First-principles data

At the rVV10 level, WTlOBr4 (C2/m) shows a softest optical mode frequency at q = 0 (negative if unstable) of 34.43 cm-1.

At the r²SCAN level, LaZrBi (P4/nmm) shows an incompressibility of 71 GPa.

According to vdW-DF-C09, MgZn4S3Te2 (Imm2) has a theoretical lowest direct bandgap of 1.175 eV.

According to WC, Mn$_2$FeCoHfZrSi$_4$ (P2) (remark: doubtful: it includes the strain energy of another functional's geometry) has a formation enthalpy of -0.65 eV per atom.

At the GGA-PBEsol level, MgCo4Te2Se3 (P1) shows an electronic density of states near the Fermi level (within about 0.2 eV) of 0.810 states/eV per atom, a spin polarization near the Fermi level of 2.30 % and a highest spin magnetic moment among all atomic sites of 0.525 μB.

According to rVV10, Sb$_4$Se$_4$BrCl$_3$ (P3m1) (-3.6% strain along the [1$\bar{1}$00] axis, no transverse cell relaxation) has a softest optical mode frequency at q = 0 (negative if unstable) of 53.06 cm-1.

According to SOGGA11-X, B$_5$N$_4$P (I$\bar{4}$) (+2.4% strain along the [001] axis, no transverse cell relaxation) has a theoretical electronic band gap of 6.07 eV.

According to Stillinger-Weber (force field), Cd$_6$S$_2$SeTe$_3$ (P3m1) has a G$_{VRH}$ of 25.44 GPa, a modulus of elasticity (Hill average) of 64.93 GPa, an elastic modulus C$_{11}$ of 81.98 GPa, an elastic modulus C$_{12}$ of 30.92 GPa, an elastic modulus C$_{13}$ of 29.56 GPa and an elastic modulus C$_{33}$ of 91.68 GPa.

According to r²SCAN, Ti$_2$ZnN MAX phase (+1.2% uniaxial deformation along [1$\bar{1}$00]) has a V/N of 13.1 Å^3/atom.

According to DD-RSH-CAM, 2H-SiC (-4.5% strain along the [0001] axis, no transverse cell relaxation) has a theoretical lowest direct bandgap of 5.012 eV. Experiment gives unstrained SiC (3C, F-43m) a smallest direct gap of 6.0 eV (298 K).

At the HSE level, Mg$_3$Sc$_3$Cu$_2$ (P$\bar{6}$2m) shows a softest optical mode frequency at q = 0 (negative if unstable) of 47.48 cm-1.

According to PET-OMat-S (machine-learned potential), L12 HfPt$_3$ (Pm$\bar{3}$m) has a V/N of 16.4 Å^3/atom. In experiments on HfPt3 (P63/mmc), the volume is 15.83 Å³/atom (diffraction).

At the r²SCAN level, ordered Mg$_{0.2}$Cd$_{0.8}$O (I4/m) (+2% equibiaxial strain in (100)) shows a softest optical mode frequency at q = 0 (negative if unstable) of -80.32 cm-1.

According to SCAN+rVV10, 6H-ZnS (under 4.5 GPa pressure) (remark: doubtful: the cell isn't fully relaxed) has a theoretical electronic band gap of 2.96 eV. Experiment gives ZnS (6H, P63mc) at ambient pressure a band gap of 3.84 eV.

According to GGA-PBEsol, HfTiIr$_2$Zn$_2$Ga$_2$ (P$\bar{4}$m2) has a V/N of 14.8 Å^3/atom.

At the r²SCAN level, Pb$_2$Mg$_2$STe$_2$Se (Amm2) (remark: without LO-TO splitting) shows a highest-frequency Γ mode without LO–TO splitting of 275 cm-1.

At the optB88-vdW level, Ba$_2$SnO$_4$ (Fddd) shows a V/N of 20.2 Å^3/atom. In experiments on Ba2SnO4 (I4/mmm), the volume is 16.17 Å³/atom (diffraction).

According to r²SCAN, TiSi3C4 (P-4m2) (at 8 GPa) has a softest optical mode frequency at q = 0 (negative if unstable) of 184.0 cm-1, a lattice thermal conductivity at room temperature, averaged over x, y and z of 143.1 W/mK, a κ$_{lat}$ ⊥ c at room temperature of 181.7 W/mK, a κ$_L$ along the c axis at room temperature of 65.95 W/mK and a directionally averaged lattice thermal conductivity at room temperature without isotope scattering of 162.7 W/mK.

At the HSE level, LaHg$_3$Al (I4mm) shows a formation enthalpy of -0.44 eV per atom.

According to GGA-PBEsol, KAu$_2$PSe$_4$ (I222) (under 3 GPa pressure) has a V/N of 24.0 Å^3/atom.

At the r²SCAN level, MgCuNiAl (F$\bar{4}$3m) (in the MgPtNiAl lattice) shows a theoretical electronic band gap of 0.00 eV.

According to r²SCAN, Ti$_2$TaW$_5$ (C2/m) ((001) plane strained biaxially by +4.5%, remaining dimensions unchanged) has an average nearest-neighbor distance ⟨d$_{NN}$⟩ of 2.776 Å, a shortest bond length from Ta to its first coordination sphere of 2.778 Å and a longest Ta bond length in the first coordination shell of 2.888 Å.

According to r²SCAN, GaBAs$_2$ (P$\bar{4}$m2) has a unit-cell edge length a of 3.661 Å, a lattice parameter c of 5.363 Å, a density of 5.322 g/cm^3, an average nearest-neighbor distance ⟨d$_{NN}$⟩ of 2.217 Å, a shortest bond length from B to its first coordination sphere of 2.161 Å and a longest B bond length in the first coordination shell of 2.161 Å.

According to optB88-vdW, CsRbCdZrO4 (I-4) (remark: doubtful: the cell and its end members may not have kept one structure) has a mixing energy relative to Rb$_2$CdZrO$_4$ and Cs$_2$CdZrO$_4$ in the I$\bar{4}$ structure of 14.61 meV atom⁻¹.

At the PET-MAD-S 1.6 (machine-learned potential) level, MgLaAg$_2$Zn$_2$ (P$\bar{3}$m1) shows a softest optical mode frequency at q = 0 (negative if unstable) of 56.20 cm-1.

At the GGA-PBEsol level, SrLaRu (Cmcm) shows a softest optical mode frequency at q = 0 (negative if unstable) of 39.99 cm-1.

At the HSE level, ZrTa$_3$C$_4$ (I4/mmm) shows a V/N of 11.4 Å^3/atom.

According to r²SCAN, infinite-layer CaCuO$_2$ (+3% equibiaxial strain in (100)) has an electronic density of states near the Fermi level (within about 0.2 eV) of 0.175 states/eV per atom, a Fermi velocity averaged over the Fermi surface of 6.780 10⁵ m/s, a strain energy per atom of 14.25 meV atom⁻¹ and a half-trace of the in-plane stress tensor (compression negative) of 6.122 GPa.

At the GGA-PBEsol level, Li$_2$CaO$_2$ (P$\bar{3}$m1) shows a softest optical mode frequency at q = 0 (negative if unstable) of 250.8 cm-1, a lattice thermal conductivity at room temperature, averaged over x, y and z of 9.295 W/mK, a κ$_{lat}$ ⊥ c at room temperature of 9.810 W/mK, a κ$_L$ along the c axis at room temperature of 8.265 W/mK and a directionally averaged lattice thermal conductivity at room temperature without isotope scattering of 9.419 W/mK.

According to r²SCAN+D3(BJ), 1T-SnSe$_2$ (P$\bar{3}$m1) (under 2 GPa pressure) (remark: doubtful) has a κ$_L$ along the c axis at room temperature of 2.497 W/mK. When SnSe2 (P-3m1) at ambient pressure is measured, the thermal conductivity is 0.9 W/(m K) (single crystal, along c, 300 K, laser flash).

According to r²SCAN, AlS (Pnnm) has a softest optical mode frequency at q = 0 (negative if unstable) of 80.60 cm-1, a relative permittivity ε$_r$ (electronic contribution, averaged over directions) of 5.289 and a mean long-wavelength refractive index of 2.300.

According to BEEF-vdW, AlNb$_2$Ru$_3$ (P4/mmm) has an electronic density of states near the Fermi level (within about 0.2 eV) of 0.905 states/eV per atom.